Calculated properties

- rutile WO2 (#136): PET-MAD-S 1.6 (machine-learned potential) cell volume per atom 11 Å³/atom [lab value: WO2 (P21/c): volume = 11.09 Å³/atom (diffraction)]
- BiSb3P4Se4 (#1): HSE06+D3(BJ) calculated lowest direct band-gap energy E_dir 1.242 eV
- CdSnO3 (#167), +2% biaxial strain parallel to (0001): DD-r2SCANH calculated lowest direct band-gap energy E_dir 2.700 eV, median optical transition energy E_med 9.956 eV [lab value: unstrained CdSnO3 (Pnma): optical gap = 3.0 eV (at an unstated temperature)]
- C4H5BrAtN3 (#2): rVV10 (remark: without LO-TO splitting) highest phonon wavenumber at q = 0 (without LO–TO splitting) 3386 cm-1
- Au8Cd3 (C2/m): AM05 calculated E_g 0.0 eV
- CdNi2Al (#123): SevenNet-l3i5 (machine-learned potential) cell volume per atom 14 Å³/atom
- Ir3TiAl4 (P2/m): DFT (PBEsol) (remark: doubtful: it relaxed to a cell whose proportions differ from the given one's by over 8%) density of electronic states g(E) within roughly 0.2 eV on either side of the Fermi level 0.451 states/eV per atom
- ZnLa2MnO6 (#148): r2SCAN+rVV10 cell volume per atom 12 Å³/atom